DFT results

Crystal & Symmetry & Case & Functional & Computed band-gap energy [eV] & observed \\
\hline
HfWN2 & P-6m2 & (11-20) surface, 7.3 Å film & revPBE & 0.00 & - \\
ordered Zn$_{0.25}$Cd$_{0.75}$S$_{0.5}$Se$_{0.5}$ & Fmm2, #42 & - & PBE+D3(BJ) & 0.82 & - \\
ordered Ge$_{0.125}$Si$_{0.875}$ & Cmm2, #35 & - & GLLB-SC & 0.53 & - \\
BiSbI$_6$ & R3, #146 & - & HSE & 2.74 & - \\
BiSbSe2Te & R3m & sheet, 2 layers & LDA (VWN) & 0.49 & bulk BiSbSe2Te (tetradymite solid solution, R-3m): band gap 0.3 eV (77 K, scanning tunneling spectroscopy) \\
cubic AlP & - & - & r²SCAN & 1.92 & band gap 2.45 eV (300 K, indirect) \\
β-LiGaO$_2$ & - & (100) slab, 5.4-Å-thick slab & HSE & 5.05 & bulk LiGaO2 (Pna21): band gap 5.6 eV (powder, optical band gap) \\
2H-SnS$_2$ & P$\bar{3}$m1, #164 & - & HSEsol & 2.02 & band gap 2.22 eV (hexagonal, 300 K) \\
MoSTe & R3m, #160 & - & HSE & 0.94 & - \\
YScTaNbO$_8$ & C2, #5 & - & DFT-LDA & 3.31 & - \\
Ga$_2$Se$_3$ & R$\bar{3}$c, #167 & - & GGA-PBEsol & 0.00 & Ga2Se3 (β, Cc): band gap 1.96 eV (300 K, indirect, electroabsorption) \\
Al2CS & R3m & (11-20) surface, 8.7 Å film & GGA-PBE & 0.63 & - \\
PtCuAl4 & R-3m & - & r²SCAN & 0.00 & - \\
ordered In$_{0.2}$Ga$_{0.4}$Al$_{0.4}$Sb & R3m, #160 & (11$\bar{2}$0) slab, 8.9-Å-thick slab & GGA-PBE & 0.76 & - \\
Y$_2$O$_2$Te & I4/mmm, #139 & - & HSE06@PBE & 1.76 & - \\
Ge2Sb2Te5 & Cm & (010) surface, 6.0 Å film & r²SCAN & 0.79 & bulk Ge2Sb2Te5 (amorphous): optical gap 0.7 eV (optical absorption) \\
face-centered cubic Al & - & (111) slab, 11.7-Å-thick slab & r²SCAN & 0.00 & bulk Al (Fm-3m): band gap 0 eV (a metal, no gap) \\
Ga2SeS & - & sheet & DFT-LDA & 2.33 & - \\
1T-VTe$_2$ & - & - & HSEsol & 0.00 & - \\
CdHgZnS$_3$ & P3m1, #156 & - & HSE06@PBE & 1.37 & - \\
orthorhombic BaF$_2$ & - & (010) slab, 6.2-Å-thick slab & GGA-PBE & 5.59 & bulk BaF2 (Fm-3m): band gap 10.5 eV \\
alpha-SnSe & Pnma & sheet, 1 layer & optB88-vdW & 1.28 & SnSe (alpha phase monolayer, staggered black-phosphorus type, Pnma): band gap 2.12 eV (monolayer, film, 4.2 K, scanning tunneling spectroscopy) \\
Na$_2$BiSbO$_6$ & R3, #146 & - & DFT-LDA & 1.64 & - \\
ReSSe & P$\bar{1}$, #2 & atomically thin sheet, number of layers: 2 & HSE06@PBE & 1.81 & bulk ReSSe (alloy, P-1): optical gap 1.39 eV (exciton peak in optical absorption) \\
chalcopyrite ZnSnP$_2$ & I$\bar{4}$2d, #122 & - & r²SCAN & 1.25 & band gap 1.66 eV (chalcopyrite, at Γ) \\
AuGa$_2$ & - & (111) slab, around 14 Å in thickness & r2SCAN+rVV10 & 0.00 & - \\
ferroelectric LiTaO$_3$ & - & (11$\bar{2}$0) slab, 5.1-Å-thick slab & GGA-PBE & 3.92 & bulk LiTaO3 (R3c): band gap 4.8 eV (powder, UV-vis diffuse reflectance) \\
chalcopyrite CuInSe2 & I-42d & - & HSEsol & 0.54 & band gap 1.04 eV (298 K) \\
ordered Hf$_{0.5}$Zr$_{0.5}$O$_2$ & Pc, #7 & - & revPBE & 3.79 & - \\
ordered Hf$_{0.25}$Zr$_{0.75}$O$_2$ & I$\bar{4}$2m, #121 & - & HSE06@PBE & 6.19 & - \\
Zn2Al5 & C2/m & (001) surface, 8.3 Å film & rSCAN & 0.00 & - \\
RbTlBi$_2$O$_4$ & C2, #5 & - & HSE06@PBE & 2.87 & - \\